Computed values

TlPt<sub>2</sub>S<sub>3</sub> (space group P-3m1, No. 164), temperature: 300 by Boltzmann equation in the hybrid HSE06+D3 (remark: relaxed again to a c axis 11% shorter than its try's) => mean lattice thermal conductivity at 300 K by the Boltzmann equation in HSE06 3.21 W/(m K), lattice thermal conductivity in its worst direction at 300 K by the Boltzmann equation in HSE06 0.98 W/(m K), ratio of the best direction's lattice thermal conductivity to the worst's at 300 K by the Boltzmann equation in HSE06 4.39, mean width of the phonons, as a share of their frequency, at 300 K by the Boltzmann equation in HSE06 0.94 %, share of the lattice thermal conductivity that is tunnelling between modes at 300 K by the Boltzmann equation in HSE06 4.91 %
Cu2ZnSiTeS3 (space group Cm) by r²SCAN => electronic permittivity by r2SCAN 7.70
ZrSnSe<sub>4</sub> (space group P2/m, No. 10) by HSE => computed band gap 0.29 eV
Bi<sub>2</sub>CuFeO<sub>6</sub> (space group R3, No. 146), temperature: 300 by Boltzmann equation in PET-OMat, on a structure that the potential relaxed and DFT didn't (remark: without scattering by spins) => lattice thermal conductivity along b at 300 K by the Boltzmann equation in a learned potential 3.43 W/(m K), lattice thermal conductivity along c at 300 K by the Boltzmann equation in a learned potential 3.43 W/(m K)
L12 FePd3 (space group Pm-3m) by G₀W₀@PBEsol => lifetime of electrons at 2 eV by G0W0 from PBEsol 2.7 fs, inelastic mean free path of electrons at 2 eV by G0W0 from PBEsol 2.8 nm, inelastic mean free path of electrons at 5 eV by G0W0 from PBEsol 1.7 nm, lifetime of holes at 2 eV by G0W0 from PBEsol 3.2 fs, inelastic mean free path of holes at 2 eV by G0W0 from PBEsol 0.9 nm, ratio of majority to minority electrons' paths at 2 eV by G0W0 from PBEsol 6.4
ordered ZnTe<sub>0.5</sub>S<sub>0.5</sub> (space group Cm, No. 8) by r2SCAN+rVV10 => volume 23.4 Å³ per atom
MgPd3Sn (space group C2/c) by r²SCAN => volume 16.3 Å³ per atom
alpha-sodium metavanadate by r²SCAN => volume 13.8 Å³ per atom; vs experiment: NaVO3 (Cc): volume 13.74 Å³/atom (diffraction)
monocalcium aluminate (space group P2<sub>1</sub>/c, No. 14) by GGA-PBEsol => shear modulus 45 GPa, Young's modulus 115 GPa
Rb<sub>2</sub>HgAsI<sub>6</sub> (space group Fm-3m, No. 225) by r2SCAN+rVV10 => volume 40.8 Å³ per atom
Ca<sub>2</sub>HfO<sub>4</sub> (space group Pbam, No. 55) by r²SCAN => lattice thermal conductivity along a at 300 K by the Boltzmann equation in r2SCAN 6.66 W/(m K), lattice thermal conductivity along b at 300 K by the Boltzmann equation in r2SCAN 6.10 W/(m K), lattice thermal conductivity along c at 300 K by the Boltzmann equation in r2SCAN 14.84 W/(m K), free path beyond which half of the heat is carried at 300 K by the Boltzmann equation in r2SCAN 25.8 nm, mean lattice thermal conductivity with one isotope of each element at 300 K by the Boltzmann equation in r2SCAN 9.28 W/(m K), share of the heat-carrying phonons' scattering that is by four-phonon collisions at 300 K by the Boltzmann equation in r2SCAN 5.5 %
Zr6Co16Zn7 (space group Fm-3m) by r2SCAN+DMFT at 600 K with a fixed double counting, paramagnetic, from the conductivity under 0.5 eV => plasma energy of the conductivity under 0.5 eV by DMFT 3.72 eV
Pb(C<sub>3</sub>H<sub>2</sub>O<sub>2</sub>N<sub>3</sub>)Br·H<sub>2</sub>O (space group Pna2<sub>1</sub>, No. 33) by HSE => magnetic moment 0.00 μB per atom
Na<sub>2</sub>CdSnS<sub>4</sub> (space group I-4, No. 82) by HSEsol => electronic permittivity 4.07, lowest optical vibration at Γ 73 cm⁻¹, highest vibration at Γ, with the longitudinal shift 389 cm⁻¹
BaV2O6 (space group C222) by r²SCAN => density 3.92 g/cm³, energy above competing phases -12 meV/atom, cohesive energy 6.00 eV/atom
LiLa<sub>3</sub>Al<sub>2</sub> (space group P-3m1, No. 164) by r2SCAN, for the best-conducting or the mean polarisation (remark: above a zero of ε1 at 0.38 eV that is too damped to count) => energy of the lowest plasmon for the best-conducting or the mean polarisation 5.17 eV
Sr2Ge3O8 (space group P63mc) by r²SCAN => bulk modulus 122 GPa
InSn2Te3 (space group P-3m1) by r2SCAN+rVV10, from the Fermi surface => mean plasma frequency 3.87 eV
AuAlO<sub>2</sub> (space group R-3m, No. 166) by HSE => volume 11.1 Å³ per atom
CdAlAsS (space group R3m) by HSE => computed least direct gap 2.10 eV, density 4.28 g/cm³, energy above competing phases -25 meV/atom
Sr<sub>3</sub>Pd<sub>3</sub>Sn (space group Cmcm, No. 63) by r2SCAN+rVV10, with independent particles => film's extinction coefficient k at 365 nm 1.91, film's refractive index n at 365 nm 1.63
Sc<sub>2</sub>RhAl (space group P4/mmm, No. 123), (102) slab by r²SCAN => surface energy 1.39 J/m²
zirconium diiodide (space group R3m, No. 160) by r2SCAN+rVV10 => lattice thermal conductivity in its best direction at 300 K by the Boltzmann equation in r2SCAN 13.14 W/(m K)
Ta3Nb2Ru (space group Imma) by Eliashberg theory (on r2SCAN's linear response, with PBEsol's spin-orbit correction) => product of λ and the phonons' mean square energy in r2SCAN, with any correction for spin-orbit coupling 180 meV², logarithmic mean energy of the phonons that couple in r2SCAN, with any correction for spin-orbit coupling 16.0 meV